## TiMnFe4Si2 in I4_1/amd
PBE results
mean atomic volume: 11.2 Å^3/atom

## MgAuScS3 in R3m
r²SCAN+rVV10 results
mean atomic volume: 21.1 Å^3/atom

## RuPS in P2_1/c
PBE results
mean atomic volume: 15.4 Å^3/atom

## Y8Ge3I8 in P2/m
r²SCAN+rVV10 results
mean atomic volume: 33.3 Å^3/atom

## ErAuSn in P6_3mc
PBE results
mean atomic volume: 23.5 Å^3/atom
experiment: ErAuSn (F-43m): volume 24.02 Å³/atom (diffraction)

## La2Mn2SiO7 in P-42_1m
HSE06 results
mean atomic volume: 14.3 Å^3/atom

## CsNa5P2 in P3m1
r²SCAN results
mean atomic volume: 28.7 Å^3/atom

## Fe7Al in Im-3m
PBE results
mean atomic volume: 11.8 Å^3/atom

## TmRu3Si2 in P6/mmm
r²SCAN results
mean atomic volume: 15.8 Å^3/atom

## Fe3Ni in Pm-3m
r²SCAN results
mean atomic volume: 11.6 Å^3/atom

## ZnThN2 in P4/nmm
r²SCAN results
mean atomic volume: 14.8 Å^3/atom

## Cs2PbCrCl6 in I4/m
r²SCAN+rVV10 results
mean atomic volume: 30.0 Å^3/atom